Simulation summary

PBE+rVV10L run on zinc germanium arsenide in R3m finished: volume = 23.4 Å³/atom; vs expt.: ZnGeAs2 (I-42d): volume = 22.40 Å³/atom (diffraction)
GLLB-SC run on ordered HfGe0.5Si0.5O4 in Cmm2, shear strain of +5.4% between the [001] and [100] directions finished: mean electron effective mass = 0.59 m_e
GGA-PBEsol run on ZrTa2 in I4/mmm finished: density of states within about 0.2 eV of the Fermi level = 1.303 states/eV per atom
HSE run on ordered Hf0.5Ti0.5S3, 2D slab, isotropic in-plane strain of -2% finished: theoretical smallest direct gap = 1.226 eV
GGA-PBEsol run on Rb2ScAgCl6 in P4/mmm, +1% [110] uniaxial strain finished: volume = 27.3 Å³/atom
GGA-PBE run on Au2Ag2In in P3m1 finished: density of states within about 0.2 eV of the Fermi level = 0.289 states/eV per atom
GGA-PBEsol run on SrPbZr2O6 in I-42m finished: lattice constant a = 5.758 Å, lattice constant c = 8.352 Å, density = 6.876 g/cm³, mean distance to the nearest neighbour = 2.193 Å, shortest distance from O to its first shell of neighbours = 2.088 Å, longest distance from O to its first shell of neighbours = 2.090 Å
r²SCAN run on MoAg in Pmma finished: formation energy = 0.54 eV/atom
GGA-PBE run on ordered In0.5Ga0.5AlO3 in R3, -0.8% biaxial strain parallel to (0001) finished: strain normal to the (0001) plane = 0.536 %
r²SCAN run on HfSeTe, 2D slab, isotropic in-plane strain of +1% finished: theoretical band gap = 0.44 eV
rigid-ion Morse (force field) run on ordered Mg0.75Zn0.25O in Pm-3m, +2% biaxial strain parallel to (001) finished: lowest optical phonon at the zone centre (negative if imaginary) = 159.2 cm⁻¹
WC run on beta′-AgZn in Pm-3m, +1% [111] uniaxial strain finished: theoretical band gap = 0.00 eV; vs expt.: unstrained AgZn (phase not stated): band gap = 0 eV (metallic, no gap)
AM05 run on Li3AgB4C4 in P2/m (remark: doubtful: it includes the strain energy of another functional's geometry) finished: formation energy = -0.15 eV/atom
GFN1-xTB (tight binding) run on GeSi2N4 in Pm, -1.6% [100] uniaxial strain finished: volume = 11.7 Å³/atom
MACE-MPA-0 (machine-learned potential) run on Au2MgInSn in P-6m2 finished: shear modulus (Hill average) = 16.16 GPa, Young's modulus (Hill average) = 44.49 GPa, elastic constant C11 = 74.18 GPa, elastic constant C12 = 51.25 GPa, elastic constant C13 = 47.92 GPa, elastic constant C33 = 104.0 GPa
LDA run on HfSnSe4, 2D slab (remark: doubtful: it includes the strain energy of another functional's geometry) finished: formation energy = -0.72 eV/atom